DFT results

Calculations on B2 AlPd(110) (10.8 Å film) with GGA-PBE yield a WF of 4.7 eV.

With r²SCAN, we obtain for a two-dimensional crystal of Ti2PbBiO6 [R3] (2 layers) (remark: doubtful) a WF of 2.7 eV.

With DFT-LDA, we obtain for the (010) surface of TiVO4 [Cmmm] (12.9 Å film) a WF of 5.4 eV.

Calculations on Nb2AsP(010) [Imm2] (10.1 Å film) with GGA-PBE yield a WF of 4.6 eV.

Calculations on the (0001) surface of dhcp Co [P63/mmc] (13.9 Å film) with AM05 yield a WF of 4.7 eV. In experiments on Co (hcp, P63/mmc), the work function is 5.1 eV ((0001) face, 300 K, photoemission).

With GGA-PBEsol, we obtain for the (0001) surface of hcp Ni [P63/mmc] (4.1 Å film) a WF of 5.1 eV. In the lab, Ni (phase not stated) shows a work function of 5.15 eV (thermionic).

With optB88-vdW, we obtain for L21 CrCo2Si(110) (7.9 Å film) a WF of 4.7 eV.

Calculations on HfZr2N3(10-10) [P-3m1] (8.3 Å film) with GGA-PBEsol yield a WF of 3.8 eV.

Calculations on hexagonal close-packed zinc(10-10) (13.6 Å film) with GGA-PBEsol yield a WF of 4.4 eV. In the lab, Zn (P63/mmc) shows a work function of 4.31 eV (293 K, photoelectric threshold).

With revPBE, we obtain for a film with its surfaces parallel to the (001) planes of palladium (about 14 Å thick) a WF of 4.9 eV.

Calculations on the (100) surface of GaAl2 [C2/m] (7.0 Å film) with GGA-PBEsol yield a WF of 3.9 eV.

Calculations on ZrTiSi2(010) [Pmc21] (15.5 Å film) with GGA-PBEsol yield a WF of 3.8 eV.

Calculations on a film with its surfaces parallel to the (110) planes of SrHg (about 8 Å thick) with GGA-PBE yield a WF of 2.8 eV.

Calculations on tantalum disilicide(001) [I4/mmm] (12.2 Å film) with GGA-PBEsol yield a WF of 4.2 eV. In the lab, TaSi2 (P6222) shows a work function of 4.71 eV (298 K).

With GGA-PBEsol, we obtain for diplatinum silicide(010) [Pnma] (5.5 Å film) a WF of 5.0 eV. As measured, Pt2Si (I4/mmm) has a work function of 5.6 eV.

With rev-vdW-DF2, we obtain for a sheet of CuSnO2 [P4mm] (1 layer) (remark: doubtful) a WF of 5.2 eV.

Calculations on a (111) film of Sc (about 8 Å thick, with Ti for the outermost Sc) with r²SCAN yield a WF of 4.1 eV.

With GGA-PBEsol, we obtain for NiAs-type IrSn(10-10) (13.8 Å film) a WF of 4.5 eV.

Calculations on a film with its surfaces parallel to the (11-20) planes of BaSn5 (about 8 Å thick, with Pb for the outermost Sn) with r²SCAN yield a WF of 3.6 eV.

Calculations on LiAg3(100) [I4/mmm] (8.0 Å film) with GGA-PBEsol yield a WF of 3.9 eV.

With GGA-PBE, we obtain for a two-dimensional crystal of ZrSnS2TeSe (remark: doubtful) a WF of 5.8 eV.

With PW91, we obtain for WC-type niobium nitride(11-20) [P-6m2] (8.8 Å film) a WF of 3.7 eV. Experimentally, NbN (phase not stated) has a work function of 3.92 eV.

With GGA-PBE, we obtain for a two-dimensional crystal of Bi3Se4 a WF of 4.5 eV.

Calculations on a film with its surfaces parallel to the (111) planes of chromium (about 7 Å thick) with r²SCAN yield a WF of 4.2 eV.